Calculated properties

crystal	symmetry	case	method	remark	result	measured
Au3 Bi2 H3 La3 Sb1	R3, no. 146	-	HSE06	-	wavenumber of the lowest-lying optical phonon at the Brillouin zone centre (negative if imaginary) 43.28 cm-1	-
Cu1 Mo1	P4/mmm, no. 123	same cell size and shape as MoIr	v2-sregTM	-	theoretical band gap 0.00 eV	-
β-lead dioxide	P4_2/mnm, no. 136	under biaxial strain of +1% in the (110) plane	r2SCAN+SOC	-	total energy per atom referenced to zero strain 3.296 meV per atom; average in-plane stress (tensile positive) 3.665 GPa	-
Cd2 Hg1 S2 Te1	Imm2, no. 44	-	PBEsol	-	formation energy per atom -0.42 eV/atom	-
TiRh2Ge2	Fmmm	-	PBEsol	-	density of states within about 0.4 eV of the Fermi energy 0.652 states/eV per atom; maximum zone-centre vibrational frequency of the computational cell 350.5 cm-1	-
titanium nitride bromide	R-3m, no. 166	-	r2SCAN+D3(BJ)	-	V/N 16.1 Å³/atom	TiNBr (Pmmn): volume = 18.26 Å³/atom (diffraction)
O4 Sn3 Zn1	Pmm2, no. 25	-	MS-PBEl	doubtful: it includes the strain energy of another functional's geometry	formation energy per atom -1.10 eV/atom	-
Ag1 In2 P1 Se2	I-4m2, no. 119	-	r2SCAN	-	wavenumber of the lowest-lying optical phonon at the Brillouin zone centre (negative if imaginary) 29.94 cm-1; lattice thermal conductivity (κxx + κyy + κzz)/3 at 300 K 1.728 W/mK; basal-plane (⊥ c) lattice thermal conductivity at T = 300 K 2.140 W/mK; orientation-averaged phonon thermal conductivity at 300 K for isotopically pure material 1.735 W/mK	-
Mn1 Ru1 Zn4	P4/mmm, no. 123	-	r2SCAN	doubtful: it relaxed to a cell whose proportions differ from the given one's by over 8%	net magnetization 0.70 μB/atom	-
Rb1 S4 Tl1 Y2	P-6m2, no. 187	-	r2SCAN	-	V/N 26.8 Å³/atom	-
Li3 P2 Sb1 Sr3	P-62m, no. 189	-	PET-OMAD-S (machine-learned potential)	-	formation energy per atom -0.98 eV/atom	-
F6 Mo1 Na1 Tl2	Fm-3m, no. 225	-	HISS	-	V/N 16.3 Å³/atom	volume = 16.17 Å³/atom (diffraction)